Computed values

Mn3Ni9Ge4 (P4/mmm)
functional: GGA-PBE
net spin moment: 0.76 Bohr magnetons per atom

Fe3CoPtNi (P4mm)
functional: r²SCAN
net spin moment: 2.03 Bohr magnetons per atom

MnNiTe2 (R-3m)
functional: GGA-PBE
remark: doubtful
net spin moment: 0.81 Bohr magnetons per atom

TmAgGe (P-62m), -4.5% biaxial strain in the (0001) plane
functional: LDA
net spin moment: 0.48 Bohr magnetons per atom

CoNiTi2O6 (R3), +3.6% uniaxial strain along [0001]
functional: GGA-PBEsol
remark: not the ground state
net spin moment: 0.50 Bohr magnetons per atom

Ba2FeMoSe6 (I4/m), at 1.5 GPa
functional: r2SCAN+rVV10
net spin moment: 0.54 Bohr magnetons per atom

CoAgCu2 (Cmmm)
functional: LDA
net spin moment: 0.37 Bohr magnetons per atom

LiVNBr (P-6m2)
functional: LDA
net spin moment: 0.09 Bohr magnetons per atom

Ti4Cu5Ni (P4/mmm)
functional: optB88-vdW
net spin moment: 0.23 Bohr magnetons per atom

Nb3VSe8 (P3m1), +3.38% shear strain between [0001] and [1-100]
functional: RPBE
net spin moment: 0.10 Bohr magnetons per atom

ScCoO3 (P4mm), at 3 GPa
functional: WC
net spin moment: 0.38 Bohr magnetons per atom

Li2TiMn3O8 (Cmc21)
functional: PBE+U
net spin moment: 0.00 Bohr magnetons per atom

CoZnOS (P3m1), -2.4% biaxial strain in the (0001) plane
functional: GGA-PBEsol
net spin moment: 0.72 Bohr magnetons per atom

TiVO3 (R3c), +1% biaxial strain in the (10-10) plane
functional: GGA-PBE
net spin moment: 0.00 Bohr magnetons per atom

FeIrPtNi (P2/m), on the lattice of FeCoPtNi
functional: GGA-PBE
net spin moment: 0.93 Bohr magnetons per atom

Co (Fm-3m)
functional: WC
net spin moment: 1.67 Bohr magnetons per atom
experimental value: saturation moment per atom = 1.753 μB (fcc, 0 K)

Fe4STe3 (Pmm2), +2% biaxial strain in the (100) plane
functional: GGA-PBEsol
remark: doubtful
net spin moment: 0.57 Bohr magnetons per atom

La3Ti2FeO9 (P4/mmm)
functional: HSE
remark: doubtful
net spin moment: 0.07 Bohr magnetons per atom

FeRhPd2 (Fm-3m)
functional: GGA-PBEsol
net spin moment: 0.91 Bohr magnetons per atom

TiCrN2 (P-3m1), -0.5% biaxial strain in the (0001) plane
functional: GGA-PBEsol
net spin moment: 0.54 Bohr magnetons per atom

BaAgVF7 (C2)
functional: PBE+U
net spin moment: 0.10 Bohr magnetons per atom

Ag2Co2Si2O7 (Ama2)
functional: r²SCAN
net spin moment: 0.00 Bohr magnetons per atom

rhombohedral BiFeO3, -2.25% biaxial strain in the (0001) plane
functional: GGA-PBE
net spin moment: 0.00 Bohr magnetons per atom
experimental value: BiFeO3 (perovskite): saturation moment per atom = 0.01 μB (in a saturating field, 5 K, weak ferromagnetism of canted antiferromagnet, epitaxial film, SQUID magnetometry)

Sn2VSiGe4 (Pm), on the lattice of Sn2PbSiGe4
functional: GGA-PBEsol
net spin moment: 0.13 Bohr magnetons per atom

1T-FeCl2, started as octahedral (1T)
functional: r2SCAN+rVV10
net spin moment: 1.33 Bohr magnetons per atom
experimental value: FeCl2 (R-3m): saturation moment per atom = 1.467 μB (single crystal, in a saturating field, 4.2 K, saturation magnetisation above the metamagnetic transition)

Na2V2CrO7 (P-421m)
functional: r²SCAN
net spin moment: 0.33 Bohr magnetons per atom

Co4Ni3Cu (Pmmm), at 6 GPa
functional: r²SCAN
net spin moment: 1.17 Bohr magnetons per atom

InVTe4 (P2/m), +2.25% biaxial strain in the (001) plane
functional: r²SCAN
net spin moment: 0.21 Bohr magnetons per atom

Re3Mn3In2C2 (P-4m2)
functional: WC
remark: not the ground state
net spin moment: 0.63 Bohr magnetons per atom

VCr2AlO6 (R3), +2% biaxial strain in the (0001) plane, other dimensions held
functional: PW91
remark: not the ground state
net spin moment: 0.80 Bohr magnetons per atom

Fe2CoPt (Cmcm), +4.5% shear strain between [010] and [100]
functional: WC
net spin moment: 1.84 Bohr magnetons per atom

YMn8Fe4 (I4/mmm)
functional: GGA-PBE
net spin moment: 0.30 Bohr magnetons per atom